DFT results

| compound | symmetry | theory | remark | calculated bandgap [eV] | observed |
|---|---|---|---|---|---|
| NbTe3 | Cmcm | r2SCAN+rVV10 | - | 0.0 | - |
| SrNbO2N | Ima2 | r2SCAN meta-GGA | - | 1.9 | SrNbO2N (perovskite, I4/mcm): band gap = 1.8 eV (powder, UV-vis diffuse reflectance spectroscopy) |
| perovskite CaNbO3 | - | r2SCAN meta-GGA | - | 0.0 | - |
| Sn(SO4)2·2H2O | P2_1/c | r2SCAN+rVV10 | - | 4.5 | - |
| La2GaAlO6 | C2/m | r2SCAN meta-GGA | - | 4.4 | - |
| C6H11N9O10 | P2_1 | r2SCAN+rVV10 | - | 2.5 | - |
| HfP2Se6 | R3 | r2SCAN+rVV10 | - | 1.9 | - |
| kukharenkoite-(La) (Ba2La(CO3)3F) | - | r2SCAN meta-GGA | - | 4.8 | - |
| Na4SrSi3O9 | R32 | r2SCAN meta-GGA | - | 5.0 | - |
| Cu3CrSe4 | P-43m | r2SCAN meta-GGA | - | 0.0 | - |
| InCr3S5 | C2/m | r2SCAN meta-GGA | - | 1.0 | - |
| LiVO2 | C2/m | r2SCAN+U | - | 1.0 | - |
| CuCrF6 | R-3 | r2SCAN+U | - | 0.6 | - |
| Cs2AgAuCl6 | I4/mmm | r2SCAN+rVV10 | - | 0.5 | - |
| Ti2AlN | P63/mmc | r2SCAN meta-GGA | - | 0.0 | band gap = 0 eV (MAX phase, a metal, no gap) |
| SrPdPt2O6 | Cmmm | r2SCAN meta-GGA | - | 0.3 | - |
| BaVO2(PO4) | P2_1/c | r2SCAN meta-GGA | - | 2.8 | - |
| YAg(CO3)2 | C2/c | r2SCAN meta-GGA | - | 3.6 | - |
| YRuGa3 | Pm-3m | r2SCAN meta-GGA | - | 0.0 | - |
| Ba3In(BO3)3 | R-3 | r2SCAN meta-GGA | - | 4.4 | - |
| InMo3Se3 | P6_3/m | r2SCAN+rVV10 | - | 0.0 | band gap = 0 eV (a metal, no gap) |
| La2ScTaO7 | Imma | r2SCAN meta-GGA | - | 4.0 | - |
| Li2ZrTeO6 | R3 | r2SCAN meta-GGA | - | 3.7 | band gap = 4.06 eV |
| Ag3TaSe2S2 | Cmm2 | r2SCAN+rVV10 | - | 1.9 | - |
| La2CuSbS5 | Ima2 | r2SCAN meta-GGA | - | 1.8 | band gap = 2.06 eV |
| Mn2FeO5 | Cmcm | r2SCAN+U | - | 0.0 | - |
| KErW2O8 | C2/c | r2SCAN meta-GGA | 4f levels left out | 4.1 | - |
| A15 Mo3Ge | Pm-3n | r2SCAN meta-GGA | - | 0.0 | band gap = 0 eV (A15, a metal, no gap) |
| Li2EuGeS4 | I-42m | r2SCAN meta-GGA | - | 0.4 | band gap = 2.54 eV |
| SrZnHf2N4 | Cmcm | r2SCAN meta-GGA | - | 1.0 | - |
| BiGe5Te4 | I4/mmm | r2SCAN+rVV10 | - | 0.0 | - |
| InNbO4 | C2/m | r2SCAN meta-GGA | - | 4.0 | - |